Simulation summary

According to HSEsol, Pb4SnS4Te (space group I4mm) has a computed band gap Eg of 0.80 eV.
According to DFT (PBEsol), vanadium(II) sulfide (space group P6_3mc) (+−+− spin arrangement) has a density of states within about 0.4 eV of the Fermi energy of 0.900 states/eV per atom, a highest spin moment of any atom of 1.912 μ_B and an E − E(FM start) of -21.51 meV per V atom.
When Cr2N (P-31m) at ambient pressure is measured, the volume is 9.97 Å³/atom (diffraction). At the DFT (PBEsol) level, β-chromium heminitride (external pressure of 8 GPa) shows a V/N of 9.1 Å3/atom.
According to DFT (PBEsol), Ba2MgB2O6 (space group R-3m) has a direction-averaged hole mass mh (harmonic mean) of 1.240 m_0.
According to DFT (r2SCAN), Pd5CuIn4 (space group P4/mmm) has a heat of formation of -0.48 eV per atom.
At the GFN1-xTB (tight binding) level, In6PAs5 (space group C222) (remark: without LO-TO splitting) shows a top zone-centre optical mode of 326 cm-1.
At the TASK level, HfSSe (space group P6_3mc) shows a direction-averaged hole mass mh (harmonic mean) of 0.385 m_0.
According to r2SCAN+SOC, Sr4In2Cu6Sn3Ge5 (space group Fmm2) has a density of states within about 0.4 eV of the Fermi energy of 0.275 states/eV per atom.
According to PET-OMat-S (machine-learned potential), Hf3Zr3PdSb2 (space group P-62m) has a bulk modulus B of 118 GPa.
At the hybrid DFT (HSE06) level, SrCaY4O8 (space group F-43m) ((001) in-plane biaxial strain of -1.6%) shows a computed minimum direct energy gap of 5.773 eV.
According to PET-MAD-S 1.6 (machine-learned potential), In3Ga2Sb5 (space group C2/m) has a V/N of 26.2 Å3/atom.
According to PBEsol+U, CuMnO2 (space group P-1) (+0.5% uniaxial strain along [100]) has a total magnetic moment per atom of 0.00 Bohr magnetons per atom.